First-principles data

| crystal | symmetry | case | method | result |
|---|---|---|---|---|
| chalcopyrite CuBSe2 | I-42d | - | r²SCAN | shallow-donor binding energy in the hydrogenic effective-mass approximation 63.4 meV; effective Bohr radius of a hydrogenic donor 11.4 angstrom; static relative permittivity εr screening a point charge 9.9 |
| Cu2SiS3 | Cmc2_1 | - | r²SCAN+rVV10 | shear modulus μ 40 GPa; elastic modulus 104 GPa |
| Ba2Sr4Y3W6N18 | C2/m | - | r²SCAN | E_surf for the lowest-energy termination of the most easily formed face 0.49 J m⁻²; Φ (lowest-energy face, lowest-energy termination) 0.90 eV |
| SrLaAlGeN4 | I-4 | site: Sr | an estimate of Ce³⁺'s light (PBEsol ΔSCF and a learned potential's force constants, scaled to measurement) | estimated Ce³⁺ 5d→4f emission energy 1.79 eV |
| C1b MnNiSb | - | - | r²SCAN | bulk modulus K 111 GPa |
| Ba3Ge4S | I4/mcm | - | r²SCAN | net magnetic moment μ 0.00 Bohr magnetons per atom |
| Ta4MoC5 | I4/m | - | r²SCAN | bulk modulus K 337 GPa |
| thorium digermanide | Cmcm | (021) face | r²SCAN | WF 4.24 eV |
| half-Heusler ZrPtPb | - | (100) face | r²SCAN+rVV10 | surface energy σ 1.91 J m⁻² |
| K2PtP2 | Cmcm | - | HSE06 | calculated energy gap 1.18 eV |
| PbHg6Cd11Se6S12 | P1 | - | r²SCAN+rVV10 | heat of formation -0.55 eV/atom |
| Hf3Os4Ga2 | I4/mmm | - | r²SCAN | shear modulus μ 135 GPa; elastic modulus 338 GPa |
| Hf2V4Al3C3 | C2/c | neutral carbon vacancy | r²SCAN | vacancy-induced change in total magnetic moment 0.00 μ_B |
| YZr3N4 | R-3m | - | r²SCAN | bulk modulus K 238 GPa |
| Cs3GdF6 | Ia-3 | - | r²SCAN+rVV10 | shear modulus μ 7 GPa; elastic modulus 19 GPa |
| Ca2LaCu4O8 | P2/c | - | r²SCAN | ρ_calc 5.24 g/cc; energy above the lowest-energy combination of other phases 31 meV/atom; cohesive energy 5.00 eV/atom; total DOS at the Fermi energy 0.14 per eV per atom |